Simulation summary

At the GGA-PBE level, a Bi atom occupying a Cu lattice site in HgBa2CuO4 (P4/mmm) (1-in-4 replacement) (remark: doubtful) shows a DOS near E_F (about ±0.4 eV) of 0.217 states/eV per atom. At the GGA-PBE level, a (11-20)-oriented ordered Cd0.25Zn0.75S surface (P3m1) (7.8 Å slab) shows an electron affinity (EA) of 3.91 eV. According to r2SCAN meta-GGA, LiNbO3-type ZnSnO3 (R3c) has an a-axis lattice constant of 5.280 Å and a unit-cell edge length c of 14.04 Å. As measured, ZnSnO3 (R3c) has a = 5.262, c = 14.003 Å (powder). According to GGA-PBEsol, a (010)-oriented Ti3CrCN3 surface (Cm) (4.5 Å slab) has a DOS near E_F (about ±0.2 eV) of 0.538 states/eV per atom, a spin polarization near the Fermi level of -1.02 % and a largest local spin magnetic moment μ_spin of 1.238 Bohr magnetons.